When ZnSnPAs [I2_12_12_1] (-0.75% [001] uniaxial strain) is calculated with PBEsol, the calculated band gap is 0.35 eV. When Pt3Ga2Sb2 [C2/m] is calculated with PBE, the calculated band gap is 0.00 eV. We ran rVV10 on elpasolite cesium sodium lanthanum chloride [Fm-3m] and found that its calculated band gap is 4.98 eV. We ran vdW-DF-C09 on W2S3Se [P3m1] and found that its calculated band gap is 0.64 eV. When Ga2TeSe [P-3m1] is calculated with GW (G0W0 from PBE), the calculated band gap is 0.98 eV. As measured, GaTe0.5Se0.5 (alloy, monoclinic, C2/m) has a band gap of 1.8 eV (nanostructure, photoluminescence). We ran r2SCAN on potassium hexachlorotungstate(IV) (K2WCl6) [Fm-3m] (biaxial ε∥ = -1%, (001) plane) and found that its calculated band gap is 0.00 eV. When InAl3N4 [P3m1] is calculated with HSEsol, the calculated band gap is 2.44 eV. When LuGaAl2O6 [R3] (+1.2% biaxial strain in the (10-10) plane) is calculated with PBEsol, the calculated band gap is 3.41 eV. When titanium dioxide (TiO2) [P3_221] is calculated with HSE03, the calculated band gap is 4.66 eV. Experiment gives TiO2 (anatase, I41/amd) a band gap of 3.2 eV. When HfVSe4 [P2_1/c] is calculated with HSE06, the calculated band gap is 0.00 eV. When wurtzite lithium bromide is calculated with r2SCAN, the calculated band gap is 5.56 eV. Experiment gives LiBr (NaCl structure, Fm-3m) a band gap of 7.6 eV. We ran PBEsol on BaAl2TiO6 [P4/mmm] and found that its calculated band gap is 0.42 eV. We ran HSE06@PBE on Hg2ClI [I4mm] and found that its calculated band gap is 2.70 eV. When SiGe [Pmma] (biaxial ε∥ = -3%, (010) plane) is calculated with PBEsol, the calculated band gap is 0.00 eV. Experimentally, Si0.5Ge0.5 (alloy, amorphous) has an optical gap of 1.43 eV (film, hydrogenated a-Si,Ge:H, about 50 at.% Ge, magnetron sputtered, Tauc plot). When In3Ga3Al2N8 [P3m1] is calculated with revPBE+D3, the calculated band gap is 0.49 eV. We ran vdW-DF-cx on Co2Ni2SiGe [Pm] and found that its calculated band gap is 0.00 eV.